Task: estimate the r²SCAN result for In2Si2O7 (P2_1/m, #11) (-0.75% uniaxial strain along [100]) (remark: doubtful).
Answer: reciprocal of the direction-averaged inverse hole effective mass 3.691 mₑ

Q: What does r2SCAN+D3(BJ) give for TiWS3Se (R3m, #160)?
A: The a is 3.279 Å, the c is 36.81 Å, the crystallographic density Dx is 5.914 g/cc and the average nearest-neighbor distance is 2.436 Å.

Q: What does GFN1-xTB (tight binding) give for TaW3Se8 (Pmm2, #25) (-1.6% biaxial strain in the (010) plane) (remark: doubtful: the average over energy may be far from the value at the Fermi level itself, and can even change the other way)?
A: The DOS near EF (about ±0.4 eV) is 0.450 states/eV per atom.

Q: What does r²SCAN give for ScMnSe3 (Pnma, #62)?
A: The DOS near EF (about ±0.4 eV) is 0.267 states/eV per atom, the electron spin polarization in an energy window around EF is 88.51 % and the largest local spin magnetic moment μ_spin is 3.924 μB.

Q: What does HSE give for MnFe3B4 (Cm, #8)?
A: The DOS near EF (about ±0.4 eV) is 0.250 states/eV per atom, the electron spin polarization in an energy window around EF is -21.03 % and the largest local spin magnetic moment μ_spin is 2.918 μB.

Q: What does r²SCAN give for Ce2N2Cl5 (Cmmm, #65) (at 4 GPa)?
A: The longest center-to-vertex distance in the Ce coordination polyhedron is 1.982 Å and the ΔV/V is -10.55 %.

Task: estimate the HISS result for LiLuNiGe (F-43m, #216).
Answer: computed lowest direct band-gap energy E_dir 1.226 eV and reciprocal of the direction-averaged inverse hole effective mass 0.199 mₑ

Q: What does r²SCAN give for Hg4CdS3Se2 (R3m, #160) (on the lattice of Pb4CdS3Se2)?
A: The computed lowest direct band-gap energy E_dir is 0.148 eV.

Q: What does GGA-PBEsol give for Nb3Ru4In (R-3m, #166) (+0.75% biaxial strain in the (0001) plane)?
A: The average volume per atom is 16 A^3/atom.

Q: What does r²SCAN give for SrCdTi2N4 (P4mm, #99)?
A: The computed lowest direct band-gap energy E_dir is 0.882 eV.

Task: estimate the HSE result for Ti3SbO2 (P-3m1, #164) (at 9 GPa).
Answer: DOS near EF (about ±0.2 eV) 0.516 states/eV per atom

Task: estimate the rVV10 result for C6H8Br2N2Ni (P2/c, #13) (on the lattice of C6H8Cl2N2Ni) (remark: doubtful).
Answer: reciprocal of the direction-averaged inverse hole effective mass 2.348 mₑ

Task: estimate the HSE result for Rb3NiO2 (P4_2/mnm, #136).
Answer: computed VBM–CBM gap 2.4 eV

Task: estimate the GGA-PBEsol result for Ta2NbW5 (Amm2).
Answer: K0 277 GPa

Task: estimate the DFT-LDA result for HfSnPt2S8 (P2/m, #10) (remark: doubtful: it includes the strain energy of another functional's geometry).
Answer: enthalpy of formation -0.8 eV atom⁻¹

Q: What does r²SCAN give for Ca4ZnPb2 (R-3m)?
A: The average volume per atom is 31 A^3/atom.

Task: estimate the GGA-PBEsol result for ZrTi7N4 (Amm2, #38).
Answer: average volume per atom 13 A^3/atom

Q: What does DFT-LDA give for Mn5FePt2Ni8 (P-1, #2) (-3% biaxial strain in the (001) plane) (remark: doubtful)?
A: The total magnetic moment per atom is 0.7 μ_B/atom.

Q: What does SevenNet-l3i5 (machine-learned potential) give for Lu4Pd5In (P4/mmm, #123) (on the lattice of Sc4Pd5In)?
A: The G_Hill is 24.98 GPa, the Young's modulus E in the Hill approximation is 71.09 GPa, the elastic stiffness c11 is 172.9 GPa, the elastic stiffness c12 is 145.1 GPa, the elastic stiffness c13 is 140.2 GPa and the elastic stiffness c33 is 181.2 GPa.

Task: estimate the LC-ωPBE result for ZnWO4 (I4_1/a, #88).
Answer: computed VBM–CBM gap 8.6 eV

Q: What does r²SCAN give for MgZrPd2 (I4mm)?
A: The enthalpy of formation is -0.7 eV atom⁻¹.

Q: What does HSE give for moganite (SiO2) (C2/c, #15) (+1.5% uniaxial strain along [100])?
A: The computed lowest direct band-gap energy E_dir is 7.922 eV.
Experimentally, unstrained SiO2 (P42/mnm) has an optical gap of 8.75 eV (single crystal, 290 K, optical absorption threshold).

Q: What does r²SCAN give for Ba3Ag3AuIn2 (Cm) (+0.5% biaxial strain in the (100) plane)?
A: The longest center-to-vertex distance in the Ag coordination polyhedron is 3.615 Å and the out-of-plane strain ε⊥ for the (100) orientation is -0.497 %.

Task: estimate the r²SCAN result for Tl5AuO2Se (P4/mmm).
Answer: DOS near EF (about ±0.2 eV) 0.167 states/eV per atom

Q: What does r²SCAN give for Sr4Sn3O10 (I4/mmm, #139)?
A: The enthalpy of formation is -2.6 eV atom⁻¹.

Q: What does GGA-PBEsol give for In4AlP3As2 (Imm2, #44)?
A: The lowest q = 0 optical phonon frequency ν_opt (minus sign if imaginary) is 50.56 1/cm.

Task: estimate the PET-OMat-S (machine-learned potential) result for Fe5GaPb2 (I4/mmm, #139).
Answer: G_Hill 31.20 GPa, Young's modulus E in the Hill approximation 82.70 GPa, elastic stiffness c11 154.3 GPa, elastic stiffness c12 41.30 GPa, elastic stiffness c13 64.42 GPa and elastic stiffness c33 83.53 GPa

Q: What does GGA-PBEsol give for HgAlNO (Pmma, #51)?
A: The reciprocal of the direction-averaged inverse hole effective mass is 1.202 mₑ.

Task: estimate the r²SCAN result for Zr5Se4 (I4/m) (+1% uniaxial strain along [110]).
Answer: DOS near EF (about ±0.2 eV) 0.624 states/eV per atom, strain energy 0.547 meV atom⁻¹ and σ (uniaxial, tension positive) 0.751 GPa

Task: estimate the WC result for PbLaAgSe3 (P2_1/m, #11) (remark: doubtful: it includes the strain energy of another functional's geometry).
Answer: enthalpy of formation -1.0 eV atom⁻¹

Task: estimate the DD-r2SCANH result for Mg2BeCd3Te6 (P3m1, #156).
Answer: computed VBM–CBM gap 2.3 eV

Task: estimate the DFT-LDA result for Y3Sc3C2 (C2/m, #12) (C2/m order with 61% unlike pairs) (remark: doubtful: it includes the strain energy of another functional's geometry).
Answer: energy relative to the ordered C2 structure -5.635 meV atom⁻¹